Calculated properties

According to PET-OMAD-S (machine-learned potential), orthorhombic YNiC2 (space group Amm2, #38) (remark: without LO-TO splitting) has an ω_max(Γ) of 1338 cm⁻¹.

At the PET-OMAD-S (machine-learned potential) level, hexagonal Ti2Te (space group P63/mmc, #194) (remark: without LO-TO splitting) shows an ω_max(Γ) of 331 cm⁻¹.

At the r2SCAN meta-GGA level, hexagonal ZrAuAl (space group P63/mmc, #194) (-3% strain applied along the [11-20] axis) (remark: without LO-TO splitting) shows an ω_max(Γ) of 353 cm⁻¹.

According to r2SCAN meta-GGA, rhombohedral MgCd3Sn2O8 (space group R-3m, #166) (remark: without LO-TO splitting) has an ω_max(Γ) of 686 cm⁻¹.

At the DFT (PBEsol) level, Ru5Cu (space group P-6m2) (remark: without LO-TO splitting) shows an ω_max(Γ) of 274 cm⁻¹.

At the PBEsol+SOC level, tetragonal SrMgS2 (space group P4/mmm, #123) (remark: without LO-TO splitting) shows an ω_max(Γ) of 306 cm⁻¹.

At the HSE06 hybrid DFT level, rhombohedral PbZn4SeTe4 (space group R3m, #160) (in the unit cell of CdZn4SeTe4) (remark: without LO-TO splitting) shows an ω_max(Γ) of 228 cm⁻¹.

According to r2SCAN meta-GGA, monoclinic KLaHf2O6 (space group C2/m, #12) (remark: without LO-TO splitting) has an ω_max(Γ) of 774 cm⁻¹.

According to WC, rhombohedral KTlI2 (space group R3m, #160) ([11-20] axis strained by +4.5%, remaining dimensions unchanged) (remark: without LO-TO splitting) has an ω_max(Γ) of 104 cm⁻¹.

At the r2SCAN meta-GGA level, epsilon-Au3In (-1.5% isotropic strain within the (001) plane) (remark: without LO-TO splitting) shows an ω_max(Γ) of 162 cm⁻¹.

At the PET-MAD-S 1.6 (machine-learned potential) level, Ir7Al (space group Fm-3m) (remark: without LO-TO splitting) shows an ω_max(Γ) of 255 cm⁻¹.

At the PET-MAD-S 1.6 (machine-learned potential) level, Pb3STe2 (space group Imm2) (on the lattice of Hg3STe2) (remark: doubtful: the cells may differ in a second way, such as a distortion that only some of them made, so their differences needn't come from the stated change; without LO-TO splitting) shows an ω_max(Γ) of 239 cm⁻¹.

At the PET-MAD-S 1.6 (machine-learned potential) level, Ga2Al4N3As3 (space group Cm) (+1.6% uniaxial strain along [100]) (remark: doubtful: this method may have relaxed the cell to another structure than the given one; without LO-TO splitting) shows an ω_max(Γ) of 724 cm⁻¹.

At the SevenNet-l3i5 (machine-learned potential) level, tetragonal Ba2Cd4P2SbAs (space group I4mm, #107) (remark: without LO-TO splitting) shows an ω_max(Γ) of 251 cm⁻¹.

According to MACE-MPA-0 (machine-learned potential), YIr (space group P63/mmc) (remark: without LO-TO splitting) has an ω_max(Γ) of 157 cm⁻¹.

At the optB88-vdW level, wurtzite CdTe (space group P63mc) (+1% uniaxial strain along [0001], other dimensions held) (remark: without LO-TO splitting) shows an ω_max(Γ) of 136 cm⁻¹. Experiment gives unstrained CdTe (F-43m) a highest zone-centre phonon of 141 cm⁻¹ (Raman scattering).